First-principles data

compound, space group, system, observed, theory, remark, result
Ti₇SiC₈, P3m1, -, -, WC, -, electronic density of states near the Fermi level (within about 0.4 eV) 0.503 states/eV per atom
Pb₃Zn₂SeTe₄, C2/m, -0.8% [100] uniaxial strain, -, DFT-PBEsol, -, mean atomic volume 29.8 Å3/atom
WMoSi₄, P2, -, -, DFT-HSE06, -, calculated direct band gap 1.079 eV
WSeTe, P6₃mc, -, -, PBE+D3(BJ), -, unit-cell edge length a 3.382 Å; cell parameter along the c axis 13.21 Å; ρ 9.912 g/cc; ⟨d_NN⟩ 2.601 Å
Cd3Cu3S5Se, Cm, -, -, DFT-PBEsol, -, average nearest-neighbor distance at the 4-coordinate Cu site 2.301 Å
SnBiSbTe4, -, "sheet, +3% uniaxial strain in its plane, at right angles to a shortest lattice vector", -, DFT (LDA), -, m_e* 0.10 mₑ
Cd3H4O5, P-3m1, -, -, PBEsol+D3, doubtful, hole conductivity effective mass (directional harmonic mean) 1.052 mₑ
Ba2SnO4, Pnma, -, -, SevenNet-0 (machine-learned potential), -, formation energy from the elements -2.29 eV per atom
SnSi5Ge6, Cm, "+2.4% uniaxial strain along [100], other dimensions held", -, GFN1-xTB (tight binding), doubtful: the gap is so narrow that the bands may be inverted, hole conductivity effective mass (directional harmonic mean) 0.158 mₑ
hydrophilite (CaCl₂), -, -, volume 28.09 Å³/atom (diffraction), PW91, -, mean atomic volume 28.9 Å3/atom
Sr₂TiRuO₆, P4/mmm, -, -, DFT (LDA), -, mean atomic volume 11.4 Å3/atom
SnMoS₃Se, P3m1, -, -, r2SCAN+rVV10, -, mean atomic volume 21.4 Å3/atom